Simulation summary

PET-OMat-S (machine-learned potential) gives Co<sub>2</sub>IrRh (space group Pmm2, orthorhombic) a G<sub>VRH</sub> of 109.5 GPa, an aggregate Young's modulus Y (VRH) of 267.5 GPa, a highest zone-center phonon frequency of the computed cell of 250.9 1/cm and an excess enthalpy over a mechanical mixture of Pmm2 Co<sub>3</sub>Ir and Pmm2 Rh<sub>3</sub>Ir of 6.453 meV/atom. PBE gives pyrochlore Hf<sub>2</sub>O<sub>7</sub>Y<sub>2</sub> (space group Fd-3m, cubic) an a-axis lattice constant of 10.50 Å. PBE+D3(BJ) predicts that Se<sub>2</sub>W (space group P6<sub>3</sub>/mmc, hexagonal) (-4.5% biaxial strain in the (0001) plane) has an a-axis lattice constant of 3.133 Å and a lattice parameter c of 13.00 Å. In the lab, unstrained Se2W (P63/mmc) shows a = 3.277, c = 12.947 Å (X-ray diffraction). PBE predicts that the double perovskite La<sub>2</sub>MgO<sub>6</sub>Ti (010) surface (slab thickness = 5.6 Å) (remark: doubtful: it includes the strain energy of another functional's geometry) has a surface energy γ of 1.01 J m-2. r²SCAN predicts that the MnP-type NiSi (001) surface (space group Pnma, orthorhombic) (slab thickness = 8.3 Å) has a surface energy γ of 2.07 J m-2. PBE gives the α-AlLiO<sub>2</sub> (11-20) surface (slab thickness = 4.2 Å) an ionisation energy of 5.20 eV. PBE predicts that the (001) surface of stishovite (SiO2) (space group P42/mnm) (4.0 Å film) has an electron affinity (EA) of 5.05 eV. Experimentally, SiO2 (phase not stated) has an electron affinity of 0.9 eV. PBEsol predicts that As substituting for Se (site 2 of 3) in a sheet of Sb2Se3 (8.33% As) (remark: doubtful) has a work function φ of 5.00 eV. PBE predicts that the (100) surface of FeB-type HfSi (space group Pnma) (13.8 Å film) has a surface energy γ of 2.44 J m-2. LAK predicts that a sheet of Ge<sub>2</sub>S<sub>5</sub>Sc<sub>2</sub> (space group P-3m1, trigonal) (2 ML) has an electron affinity (EA) of 4.76 eV. PBEsol gives NTiW (space group P3m1, trigonal) a formation enthalpy of -0.92 eV per atom. PBEsol gives CaZnCu4 (space group Cmmm) an atomic volume of 15.0 Å³ per atom. PBEsol gives the (110) surface of HfTiGe2Si2 (space group F222) (6.4 Å film) a work function φ of 4.64 eV. PBEsol predicts that Al<sub>Zn</sub> (site 1 of 2) in tarbuttite (HO<sub>5</sub>PZn<sub>2</sub>) (substitution level 1/8) has an energy of substitution of -1.07 eV. PBEsol predicts that the 4H-Ge (0001) surface (space group P6<sub>3</sub>/mmc, hexagonal) (H-terminated 20.0 Å slab) has a surface energy γ relative to the bulk crystal and gas-phase H<sub>2</sub> of 0.195 J m-2. PBEsol gives a neutral S vacancy (site 1 of 4) in ZnCd3S4 (space group Cm) (32-atom cell, from the pure elements) an energy of formation of 2.76 eV.